InGa2P3 (space group I-4m2, no. 119), -2.4% biaxial strain in the (001) plane by GFN1-xTB (tight binding) => V/N 22.9 A^3/atom
hexagonal diamond Si (space group P6_3/mmc, no. 194) by DFT (LDA) => V/N 19.6 A^3/atom [measured: Si (Fd-3m): volume 20.02 Å³/atom (300 K, diffraction)]
BaSnZnSb2 (space group Cmc2_1, no. 36) by vdW-DF3-opt2 => V/N 30.9 A^3/atom
B2 VRu (space group Pm-3m, no. 221) by PET-OMat-S (machine-learned potential) => V/N 13.6 A^3/atom [measured: volume 13.50 Å³/atom (diffraction)]
HfAuZn2 (space group Immm, no. 71) by DFT-r2SCAN => V/N 16.2 A^3/atom
AgIn5S8 (space group P-42m, no. 111) by DFT-PBEsol => V/N 24.9 A^3/atom
K2MoF5 (space group P4/mmm, no. 123) by DFT (LDA) (remark: not the ground state) => V/N 16.7 A^3/atom
Ca3YLu2Rh6 (space group Cmmm, no. 65) by PET-OMat-S (machine-learned potential) => V/N 19.8 A^3/atom
BaSrZr2O6 (space group Imm2, no. 44) by DFT-r2SCAN => V/N 14.4 A^3/atom
Ca3Sn2PbTe6 (space group C2/m, no. 12) by DFT-r2SCAN => V/N 33.0 A^3/atom
RuTi (space group R-3m, no. 166) by DFT-PBEsol => V/N 14.1 A^3/atom [measured: RuTi (Pm-3m): volume 14.42 Å³/atom (diffraction)]
InNbO4 (space group P2/c), at 8 GPa by rev-vdW-DF2 => V/N 11.9 A^3/atom [measured: InNbO4 (P2/c) at ambient pressure: volume 11.96 Å³/atom (diffraction)]
Zr2N (space group I4_1/amd, no. 141), +3% biaxial strain in the (001) plane by PET-OMat-S (machine-learned potential) => V/N 17.1 A^3/atom
W4Nb2C3Si3 (space group P3m1, no. 156) by DFT-r2SCAN => V/N 12.9 A^3/atom
MgSc3O (space group Pm-3m, no. 221) by HSE12 => V/N 17.9 A^3/atom
PtGe2 (space group Pnnm, no. 58) by PET-OMAD-S (machine-learned potential) => V/N 17.4 A^3/atom [measured: volume 17.39 Å³/atom (diffraction)]
MgBe3O4 (space group Cm, no. 8) by MS0 => V/N 8.0 A^3/atom
Mo3Ir (space group Pm-3n, no. 223) by TPSS => V/N 15.4 A^3/atom
LiZn2GaS4 (space group I-42m, no. 121) by optB88-vdW => V/N 20.5 A^3/atom
La2In2Si3Ge (space group P3m1, no. 156) by DFT-r2SCAN => V/N 24.2 A^3/atom
CdInAlTe4 (space group I-4, no. 82) by DFT-r2SCAN => V/N 35.0 A^3/atom
InAuO2 (space group P6_3/mmc, no. 194) by DFT-r2SCAN => V/N 14.7 A^3/atom
HfZr2PbO8 (space group I-42m), at 7.5 GPa by DFT-PBEsol => V/N 11.1 A^3/atom
ThNBr (space group P4/nmm, no. 129), -1.5% biaxial strain in the (001) plane by DFT-PBEsol (remark: doubtful: it relaxed to a cell whose proportions differ from the given one's by over 8%) => V/N 20.8 A^3/atom
ZrTi5N6 (space group P-3m1, no. 164) by DFT-PBEsol => V/N 9.7 A^3/atom
Hf5NbPd2 (space group I4/mmm, no. 139) by DFT-PBEsol => V/N 18.9 A^3/atom
GeC (space group R-3m, no. 166), -0.5% biaxial strain in the (0001) plane by PBEsol+D3(BJ) => V/N 12.0 A^3/atom
YPt3Ge (space group P4mm, no. 99) by PET-MAD-S 1.6 (machine-learned potential) => V/N 18.7 A^3/atom
K2PbSTe (space group P2_1/m, no. 11) by DFT-r2SCAN => V/N 39.2 A^3/atom
MgBi2O4 (space group C2/m) by CHGNet 0.3.0 (machine-learned potential) => V/N 15.3 A^3/atom
In2Al3As3P2 (space group R3m, no. 160) by GFN1-xTB (tight binding) => V/N 23.2 A^3/atom
MgSnCl6 (space group R-3) by SevenNet-l3i5 (machine-learned potential) => V/N 24.5 A^3/atom